Computed values

| formula | symmetry | case | theory | result | lab value |
|---|---|---|---|---|---|
| CeNi4Si | Cmmm | -0.75% biaxial strain in the (001) plane | SevenNet-l3i5 (machine-learned potential) | volume per atom 13.7 Å³/atom | - |
| SrMgSe2 | R-3m | biaxially strained by -0.75% in the (0001) plane | DFT-PBEsol | static dielectric constant 13.8 | - |
| HfSiC2 | P6_3mc | (10-10) biaxial strain, ε∥ = +1.5%, ε⊥ = 0 | DFT-r2SCAN | ΔE vs. the undeformed cell 7.353 meV per atom; average in-plane stress (tensile positive) 5.810 GPa | - |
| Ti3PtSi4 | Pm | -3% uniaxial strain along [001] | RPBE | D(E) averaged from about 0.2 eV below to about 0.2 eV above EF 0.635 states/eV per atom | - |
| HfSiCSn | P3m1 | - | DFT-PBE | D(E) averaged from about 0.4 eV below to about 0.4 eV above EF 0.546 states/eV per atom | - |
| α-Sn2P2O7 | - | - | DFT-PBEsol | volume per atom 15.1 Å³/atom | Sn2P2O7 (P-1): volume 15.01 Å³/atom (93 K, diffraction) |
| L11 PdPt | R-3m | +3% shear deformation between [11-20] and [0001] | vdW-DF-C09 | calculated VBM–CBM gap 0.00 eV | - |
| WMoSeTe2S | P3m1 | - | DFT-PBEsol | direction-averaged hole mass mh (harmonic mean) 0.953 m_0 | - |
| SiGe | I-4m2 | on the lattice of SiSn | r²SCAN+rVV10 | D(E) averaged from about 0.2 eV below to about 0.2 eV above EF 0.444 states/eV per atom; average vF 11.86 10⁵ m/s | - |
| Ge3Si | P-4m2 | - | DFT (LDA) | volume per atom 21.6 Å³/atom | - |
| MgZnGe2O6 | R3 | biaxially strained by -1% in the (0001) plane | rigid-ion Morse (force field) | ΔE vs. the undeformed cell 3.012 meV per atom; average in-plane stress (tensile positive) -4.965 GPa | - |
| Ga2AlN3 | P3m1 | - | HSE06@PBE | calculated smallest valence-to-conduction band gap at the same k-point 3.840 eV | Ga2AlN3 (alloy, P63mc): band gap 4.09 eV (film, photoluminescence peak) |